DFT results

Calculations on AlB3N2As2 (space group Pmm2) (under 4 GPa pressure) with hybrid DFT (HSE06) yield a computed Eg (direct) of 1.376 eV.
Calculations on Sr2Ca2As2O (space group Imm2) (on the lattice of Sr2Ca2Sb2O) with DFT (r2SCAN) yield a computed Eg (direct) of 1.616 eV.
With revPBE, we obtain for Na2H8AsPO10 (space group Pm) (under 6 GPa pressure) a computed Eg (direct) of 5.079 eV.
Calculations on Y2GeSiO7 (space group Pm) with DFT (PBE) yield a computed Eg (direct) of 4.247 eV.
Experimentally, InN (P63mc) has a band gap of 0.68 eV (300 K, direct). Calculations on InN (indium mononitride) (space group P63/mmc) with hybrid DFT (HSE06) yield a computed Eg (direct) of 0.354 eV.
Calculations on Ba2PbHfO6 (space group P4/mmm) with DFT (PBEsol) (remark: doubtful: the gap is so narrow that the bands may be crossed or inverted) yield a computed Eg (direct) of 0.413 eV.
With B3LYP, we obtain for YGaAl2N4 (space group P3m1) (fixed ScGaAl2N4 cell) a computed Eg (direct) of 4.148 eV.
With GW (G0W0 from PBEsol), we obtain for HfNiSi (space group F-43m) (+1.5% uniaxial strain along [001]) a computed Eg (direct) of 1.761 eV.
With GW (G0W0 from PBE), we obtain for marcasite-type iron diphosphide (space group Pnnm) a computed Eg (direct) of 0.938 eV.
Measurements on GaP (P63mc) find a band gap of 2.19 eV (nanostructure, film, 10 K, photoluminescence excitation). With GW (G0W0 from PBE), we obtain for wurtzite GaP (space group P63mc) (-1.5% biaxial strain in the (0001) plane) a computed Eg (direct) of 2.413 eV.
With hybrid DFT (HSE06), we obtain for a 2D sheet of Pb2SSe a computed Eg (direct) of 1.887 eV.
With HSEsol, we obtain for BaPbZrHfO6 (space group Pmm2) (fixed BaPbZrTiO6 cell) a computed Eg (direct) of 5.197 eV.
With PBE0@PBE, we obtain for Mg2ZnO3 (space group Immm) (-1.6% (010) biaxial strain) a computed Eg (direct) of 6.123 eV.
With DFT (PBE), we obtain for a 2D sheet of Sb2OTe2 (biaxial strain ε∥ = -1.5%) a computed Eg (direct) of 0.883 eV.
With HSE06@PBE, we obtain for Ag2TaNbO6 (space group R3) (+2% biaxial strain in the (0001) plane, other dimensions held) a computed Eg (direct) of 3.797 eV.
With hybrid DFT (HSE06), we obtain for rock-salt germanium(II) telluride (remark: doubtful: the step to a band edge, which was taken from another method's bands, may not hold here) a computed Eg (direct) of 0.372 eV.